First-principles data

HSE03 gives Mn3AgN (P-4m2) a largest local spin magnetic moment μ_spin of 3.808 Bohr magnetons. When Mn3AgN (Pm-3m) is measured, the ordered moment is 3.1 μB (powder, for Mn, 4.2 K, neutron diffraction).
HSE06+D3 predicts that an ultrathin sheet of CaS₂O₆ (R3) (thickness 1 layer) has an ionization potential of 9.3 eV.
DFT (PBEsol) gives the (11-20) surface of BaCuBi (P-6m2) (4.6 Å film) an EA of 2.5 eV.
MACE-MPA-0+D3(BJ) (machine-learned potential) gives Ba₂HgAsSb (P2₁/m) a volume of 36 Å³/atom.
r2SCAN meta-GGA gives a Tl-on-In substitution (TlIn) (next to 10 In and 2 Y) in YIn₇ (Fm-3m) (on 1 of 28 sublattice sites) a density of states within about 0.4 eV of the Fermi energy of 0.462 states/eV per atom.
DFT (PBEsol) gives a Te-on-vanadium substitution (Te_V) in zircon-type scandium orthovanadate (I4₁/amd) (on 1 of 8 sublattice sites) a theoretical largest E_g near the Fermi energy of 1.864 eV and a theoretical E_LUMO − E_HOMO of 0.425 eV. Measurements on undoped ScVO4 (I41/amd) find an optical gap of 3.49 eV (77 K, lowest band of the luminescence excitation spectrum).
optB88-vdW predicts that HfTiNbSi₆ (Cm) has a density of states within about 0.4 eV of the Fermi energy of 0.624 states/eV per atom.
r2SCAN meta-GGA gives La₄Al₃FeC₄N₄ (I-42m) a formation energy of -0.6 eV atom⁻¹.